DFT results

- HfTiN2 (P4/mmm), biaxially strained by +1% in the (100) plane: PET-OMat-S (machine-learned potential) atomic volume 10.9 Å^3/atom
- Hf5P5O2 (C2/m): AM05 density of electronic states g(E) within roughly 0.4 eV on either side of the Fermi level 0.227 states/eV per atom
- fcc nickel: WC density of electronic states g(E) within roughly 0.2 eV on either side of the Fermi level 1.613 states/eV per atom, Fermi velocity averaged over the Fermi surface 2.927 10⁵ m/s, degree of spin polarisation around EF -78.94 %, highest spin magnetic moment among all atomic sites 0.669 μB; vs experiment: ordered moment 0.62 μB (for Ni, neutron scattering)
- ZrNb3O8 (Pmm2): SevenNet-0 (machine-learned potential) atomic volume 19.4 Å^3/atom
- ScB3O6 (C2): DFT (PBEsol) directional harmonic mean hole mass ⟨1/mh*⟩⁻¹ 2.206 m_e
- Au2Cu2SnSb (I4mm): PET-OMat-S (machine-learned potential) atomic volume 18.9 Å^3/atom
- Na9Sn4 (Cmcm), biaxially strained by +2% in the (001) plane: PET-MAD-S 1.6 (machine-learned potential) atomic volume 28.8 Å^3/atom; vs experiment: unstrained Na9Sn4 (Cmcm): volume 28.99 Å³/atom (diffraction)
- Sc5InN6 (C2/m): DFT (PBEsol) directional harmonic mean hole mass ⟨1/mh*⟩⁻¹ 0.390 m_e
- Ge9Si (I-4m2), +3.6% shear strain between [001] and [100]: HSE06 hybrid DFT computed Eg 0.48 eV
- WNbMo2 (P2/m): DFT (PBEsol) (remark: without LO-TO splitting) highest-frequency Γ mode without LO–TO splitting 263 cm-1
- SiC (silicon carbide) (P-6m2), [1-100] axis strained uniaxially by -1%: GFN1-xTB (tight binding) E_strained − E_unstrained 1.677 meV/atom, tension-positive uniaxial stress -3.381 GPa
- CdCl2-type nickel chloride, biaxially strained by -2% in the (0001) plane: HSE06 hybrid DFT computed Eg 3.92 eV; vs experiment: unstrained NiCl2 (R-3m): band gap 4.7 eV (single crystal, 100 K, photoconductivity)
- SrCa3Zn2As4 (Amm2): PET-MAD-S 1.6 (machine-learned potential) modulus of rigidity (Hill average) 14.17 GPa, VRH Young's modulus 37.80 GPa, Poisson's ratio νH in the Hill approximation 0.334, speed of sound (longitudinal, polycrystalline) 3.938 km s⁻¹, S-wave velocity of the polycrystalline material 1.966 km s⁻¹, Debye temperature (elastic) 214.0 K
- Ge (germanium) (Ia-3), at 2.5 gigapascals: Tersoff (force field) atomic volume 20.3 Å^3/atom; vs experiment: Ge (Fd-3m) at ambient pressure: volume 22.63 Å³/atom (298 K, diffraction)
- HfZrSe2Te2, freestanding sheet, εxx = +2%, other strain components zero, x ∥ shortest lattice vector: DFT (PBE) computed Eg 0.00 eV
- Cd2SSe (P3m1), +1.5% uniaxial strain along [0001]: Stillinger-Weber (force field) lowest q = 0 optical phonon frequency ν_opt (minus sign if imaginary) 84.00 cm-1